Simulation summary

When a (001) slab of Ta2VC3 (space group Immm) (9.2 Å thick layer) is calculated with DFT (PBE) (remark: doubtful: it includes the strain energy of another functional's geometry), the E_surf is 3.53 J m-2.
We ran DFT (LDA) on a (100) slab of LaScAl2O6 (space group Imm2) (7.9 Å thick layer) (remark: doubtful: the cell's symmetry or starting geometry may have kept it from a lower structure) and found that its VBM depth below vacuum is 6.59 eV.
We ran DFT (LDA) on K2MgNiF6 (space group P4/mmm) and found that its calculated band gap Eg is 0.51 eV.
When a sheet of HfSSe (space group C2/m) (3 layers) is calculated with HSE06@PBE, the VBM depth below vacuum is 6.31 eV.
We ran DFT (PBEsol) on a (100) slab of Li3AlGa2O6 (space group C2/m) (12.6 Å thick layer) and found that its VBM depth below vacuum is 5.20 eV.
When a neutral Ge vacancy (next to 3 Co and 6 Ti) in Ti3Co3Ge2Si (space group P3) (27 atoms per supercell, pure elements as reference) is calculated with rev-vdW-DF2 (remark: doubtful: it includes the strain energy of another functional's geometry), the energy of formation is 2.51 eV.
We ran DFT (LDA) on a (111) slab of cubic lithium sulfide (9.9 Å thick layer) and found that its electron affinity (EA) is 1.33 eV.
When a (010) slab of C54 titanium digermanide (space group Fddd) (10.8 Å thick layer) is calculated with DFT (PBE), the electron work function is 4.54 eV.
We ran DFT (r2SCAN) on N incorporated on the S sublattice in In2SeS (space group Pmn2_1) (25% N doping) and found that its calculated energy separation between the highest filled and lowest empty states is 0.000 eV.
When the (11-20) surface of SrPbF4 (space group R-3m) (8.4 Å film) is calculated with DFT (PBE), the electron affinity (EA) is 1.44 eV.
When TaNbN2 (space group Pmm2) is calculated with LAK, the electronic density of states near the Fermi level (within about 0.4 eV) is 0.048 states/eV per atom.
When α-tantalum is calculated with DFT (PBEsol), the cell volume per atom is 17.7 Å³ per atom. As measured, it has a volume of 18.01 Å³/atom (diffraction).